First-principles data

RbOs₂S₆ in #227; PET-OMat-S (machine-learned potential); formation energy -0.13 eV per atom
orthorhombic La₂TiO₅, -2% strain applied along the [100] axis; DFT (PBE); hole mass (harmonic mean over directions) 2.544 m_e; energy relative to the unstrained cell 2.261 meV/atom; uniaxial stress, positive in tension -2.152 GPa
monoclinic NiWO₄, -1.2% strain applied along the [100] axis; DFT (PBE); longest distance from Ni to its first shell of neighbours 2.073 Å; mean transverse strain 0.352 %
PbZrO₃ in #38, (001)-plane biaxial strain: +2.4%, cell clamped out of plane; DFT (PBE); mean distance to the nearest neighbour 2.122 Å; shortest distance from Zr to its first shell of neighbours 2.036 Å; longest distance from Zr to its first shell of neighbours 2.287 Å
paraelectric LiNbO3 in R-3c, +3% biaxial strain in the (0001) plane; DFT (PBE); calculated smallest direct gap 2.628 eV [lab value: unstrained LiNbO3 (R3c): smallest direct gap 3.8 eV (single crystal, optical absorption)]
Ba₃ZrTi₂O₉ in #38, (001)-plane biaxial strain: +2%, cell clamped out of plane; PET-OMAD-S (machine-learned potential); energy relative to the unstrained cell 11.44 meV/atom; mean in-plane stress, positive in tension 6.522 GPa
rock-salt InSb in #225; DFT (r2SCAN); volume 28.3 Å³ per atom [lab value: InSb (F-43m): volume 33.85 Å³/atom (diffraction)]
Ni₃Al₄ in #12, -2.4% isotropic strain within the (100) plane; DFT (PBEsol); density of states within about 0.2 eV of the Fermi level 0.460 states/eV per atom; energy relative to the unstrained cell 6.966 meV/atom; mean in-plane stress, positive in tension -3.789 GPa
SrCaTi₂O₆ in #121, -1.6% isotropic strain within the (001) plane; DFT (PBEsol); calculated smallest direct gap 2.300 eV
ordered Zr₀.₅Ti₀.₅S₂ in #115; HSE03; calculated band gap 0.86 eV
ordered AlAs₀.₅P₀.₅ in #115, +1.5% strain applied along the [001] axis; PBE+D3(BJ); volume 21.6 Å³ per atom
rock-salt SrS, ε = +3% along [001], all other strain components zero; PBEsol+D3(BJ); lowest optical phonon at the zone centre (negative if imaginary) 155.5 cm⁻¹
In₂GaAlSb₄ in #156, -1.2% isotropic strain within the (112̄0) plane; DFT (PBE); density of states within about 0.2 eV of the Fermi level 0.025 states/eV per atom; energy relative to the unstrained cell 2.566 meV/atom; mean in-plane stress, positive in tension -1.021 GPa
NaMoC₃ in #221; DFT (LDA); formation energy 1.60 eV per atom
HfTa in #221; MACE-MPA-0 (machine-learned potential); volume 20.3 Å³ per atom
GeSc₄Te₇ in #164, -1.6% isotropic strain within the (0001) plane; LDA (VWN); calculated band gap 0.25 eV